| Crystal | Symmetry | Case | Theory | Remark | Result | experiment |
|---|---|---|---|---|---|---|
| RhF₃ | #167 | - | r2SCAN+D3(BJ)-ATM | - | mean electronic relative permittivity 5.399; long-wavelength refractive index (mean over directions) 2.324 | - |
| Mg₂CuPt₃Zn₆ | #44 | - | SevenNet-l3i5 (machine-learned potential) | - | bulk modulus 115 GPa | - |
| AcCuOTe | #129 | -1% biaxial strain in the (001) plane | HSE06 | - | calculated band gap 2.23 eV | - |
| B-Ta₂O₅ | #15 | at 9 GPa | r²SCAN | - | volume 11.3 Å³/atom | Ta2O5 (Pmmm) at ambient pressure: volume 12.73 Å³/atom (diffraction) |
| Au₂AgZn | #123 | at 4 GPa | HSE06 | - | density of states within about 0.2 eV of the Fermi level 0.243 states/eV per atom; mean Fermi velocity 11.29 10⁵ m/s | - |
| ordered Hg₀.₅Zn₀.₅PbAs₂ | #82 | - | PET-OMat-S (machine-learned potential) | - | shear modulus (Hill average) 19.45 GPa; Young's modulus (Hill average) 50.98 GPa; elastic constant C11 59.49 GPa; elastic constant C12 36.82 GPa; elastic constant C13 36.80 GPa; elastic constant C33 63.42 GPa | - |
| CaMn2As2 | P-3m1 | - | SevenNet-l3i5 (machine-learned potential) | not the ground state | lowest optical phonon at the zone centre (negative if imaginary) 92.20 cm⁻¹ | - |
| HfPbO₄ | #109 | - | PBEsol0 | doubtful: the cell and its end members may not have kept one structure | energy of mixing from PbO2 and HfO2 in the P42/mnm structure 32.49 meV/atom | - |
| Hg₆STe₅ | #21 | on the lattice of Cd6STe5 | r2SCANh | doubtful: the k-points may have missed a band edge, or a crossing of bands | calculated smallest direct gap 0.165 eV | - |
| MgZn4O5 | I4/mmm | +0.75% biaxial strain in the (100) plane | r²SCAN | - | volume 9.8 Å³/atom | - |
| AgAuCuPSe₄ | #82 | - | r²SCAN | - | highest zone-centre vibration of the computed cell 350.3 cm⁻¹ | - |
| Zn₆S₅Se | #12 | - | LDA | - | volume 15.8 Å³/atom | - |